We ran EAM (force field) on NiAgCuAl [Pmmm] (+3% biaxial strain in the (001) plane, other dimensions held) (remark: doubtful: it relaxed to a cell whose proportions differ from the given one's by over 8%) and found that its strain energy Es is 20.31 meV atom⁻¹ and its average in-plane stress (σxx + σyy)/2 (tensile > 0) is 7.146 GPa.
When Ga1 Pd1 [No. 221] is calculated with PBEsol+SOC, the D(E) averaged from about 0.2 eV below to about 0.2 eV above EF is 0.332 states/eV per atom and the mean Fermi speed is 8.795 10⁵ m/s.
We ran DFT-LDA on Hf2TaSe4Te2 [C2/m] (+2.25% shear strain between [010] and [001]) and found that its D(E) averaged from about 0.2 eV below to about 0.2 eV above EF is 0.393 states/eV per atom.
We ran r²SCAN on O8 Si1 Y4 [No. 12] and found that its V/N is 13.7 Å3/atom.
We ran SOGGA11 on Cd4 Hg3 S6 Se1 [No. 160] (remark: doubtful: it includes the strain energy of another functional's geometry) and found that its E_form is -0.38 eV per atom.
We ran PBE0 on As2 Ge1 Pb1 [No. 122] (at 2 GPa) and found that its calculated band gap is 0.78 eV.
We ran r²SCAN on Co2 Hf1 Sc2 Zr2 [No. 1] (+2% [100] uniaxial strain, lateral dimensions fixed) and found that its strain energy Es is 3.680 meV atom⁻¹ and its axial stress under uniaxial loading (tensile positive) is 2.801 GPa.
We ran r²SCAN on Bi2 Ga1 La1 [No. 191] and found that its D(E) averaged from about 0.4 eV below to about 0.4 eV above EF is 0.264 states/eV per atom.
We ran r²SCAN on Au2 La1 Sn1 Zn1 [No. 129] and found that its V/N is 22.7 Å3/atom.
We ran PET-MAD-S 1.6 (machine-learned potential) on Hg1 Pb2 S2 Se2 Sn1 [No. 6] (remark: without LO-TO splitting) and found that its highest-frequency Γ mode without LO–TO splitting is 312 cm-1.
When Nb2MoS2Se4 [P3m1] is calculated with MS-PBEl, the D(E) averaged from about 0.2 eV below to about 0.2 eV above EF is 0.560 states/eV per atom.
When C3H5AuClN [No. 11] is calculated with r2SCAN+D4, the hole effective mass (harmonic mean over directions) is 4.088 m_e.
Experimentally, TiO2 (I41/amd) has a band gap of 3.2 eV (anatase, bulk). When anatase TiO2 [I41/amd] is calculated with HSE, the calculated band gap is 3.70 eV.
When SnGe3 [I-42d] is calculated with GGA-PBEsol, the D(E) averaged from about 0.2 eV below to about 0.2 eV above EF is 0.028 states/eV per atom.
When Ag2InF5 [Cmcm] is calculated with GGA-PBEsol, the V/N is 17.1 Å3/atom.
When As1 Sb1 Te3 [No. 6] (Pm-ordered, unlike-pair fraction 50%) is calculated with r²SCAN, the V/N is 33.1 Å3/atom.
When Al4 Cu2 Rh1 [No. 65] is calculated with PET-OMat-S (machine-learned potential), the V/N is 14.5 Å3/atom.
When Pt1 S6 Sn1 Zr1 [No. 156] is calculated with r2SCAN+rVV10, the cell length a is 3.623 Å, the unit cell dimension c is 16.99 Å, the mass density is 5.136 g cm⁻³ and the nearest-neighbor distance averaged over all atoms is 2.508 Å.
We ran GGA-PBEsol on Mo2 Pt1 Rh1 [No. 65] (+6.75% shear, axes [100] and [010]) and found that its calculated band gap is 0.00 eV.
We ran GFN1-xTB (tight binding) on Nb11 W1 [No. 65] and found that its V/N is 18.7 Å3/atom.
We ran Stillinger-Weber (force field) on Hg1 S1 [No. 160] (in the unit cell of CdS) and found that its isotropic shear modulus μ (Hill approximation) is 24.29 GPa, its Hill Young's modulus EH is 65.43 GPa, its elastic stiffness coefficient c11 is 105.6 GPa, its elastic stiffness coefficient c12 is 56.51 GPa, its elastic stiffness coefficient c13 is 51.62 GPa and its elastic stiffness coefficient c33 is 110.5 GPa.
When Au1 Ca2 Mg1 N1 [No. 123] (in the unit cell of Ca2MgZnN) is calculated with optB86b-vdW, the D(E) averaged from about 0.2 eV below to about 0.2 eV above EF is 0.554 states/eV per atom.
We ran HSE on Co1 Ge2 Hf2 [No. 12] (at 15 GPa) and found that its calculated band gap is 0.00 eV.
We ran HSE on ordered SnS0.5Se0.5Te [No. 5] (C2-ordered, unlike-pair fraction 100%) and found that its calculated band gap is 1.01 eV.
We ran r²SCAN on C1 Ga1 Sc2 Y1 [No. 123] (in the unit cell of YSc2AlC) and found that its nearest-neighbor distance averaged over all atoms is 2.489 Å and its average distance from the Ga site to its 12 nearest neighbors is 3.282 Å.
When ICl3 (P-1) is measured, a = 5.48 Å (X-ray diffraction, on the paper's own axes). When ICl3 (P-1) at ambient pressure is measured, the density is 3.202 g/cm³. When ICl3 [P-1] (at 1 GPa) is calculated with HSE06+D3, the cell length a is 5.401 Å, the lattice constant b is 5.724 Å, the unit cell dimension c is 8.262 Å, the mass density is 3.272 g cm⁻³, the nearest-neighbor distance averaged over all atoms is 2.427 Å and the shortest I–neighbor distance in the first coordination shell is 2.336 Å.
We ran GGA-PBEsol on Ca1 H4 Ti1 [No. 166] (in the unit cell of SrTiH4) and found that its D(E) averaged from about 0.2 eV below to about 0.2 eV above EF is 0.346 states/eV per atom, its isotropic shear modulus μ (Hill approximation) is 41.36 GPa, its Hill Young's modulus EH is 97.64 GPa, its elastic stiffness coefficient c11 is 101.5 GPa, its elastic stiffness coefficient c12 is 32.03 GPa and its elastic stiffness coefficient c13 is 17.14 GPa.
When Mo1 Pt4 [No. 139] is calculated with PET-MAD-S 1.6 (machine-learned potential), the isotropic shear modulus μ (Hill approximation) is 84.92 GPa, the Hill Young's modulus EH is 226.6 GPa, the elastic stiffness coefficient c11 is 390.4 GPa, the elastic stiffness coefficient c12 is 119.7 GPa, the elastic stiffness coefficient c13 is 167.7 GPa and the elastic stiffness coefficient c33 is 363.3 GPa.
We ran HSE on ZrTiPt2Si2 [P-4m2] and found that its V/N is 17.7 Å3/atom.
We ran PET-MAD-S 1.6 (machine-learned potential) on B2 Nb3 [No. 127] and found that its E_form is -0.73 eV per atom.
We ran rev-vdW-DF2 on ordered Sc2S2Te0.5Se0.5 [No. 12] and found that its V/N is 23.4 Å3/atom.
When ordered Al0.625Ga0.375As [No. 25] is calculated with r²SCAN, the E_form is -0.56 eV per atom.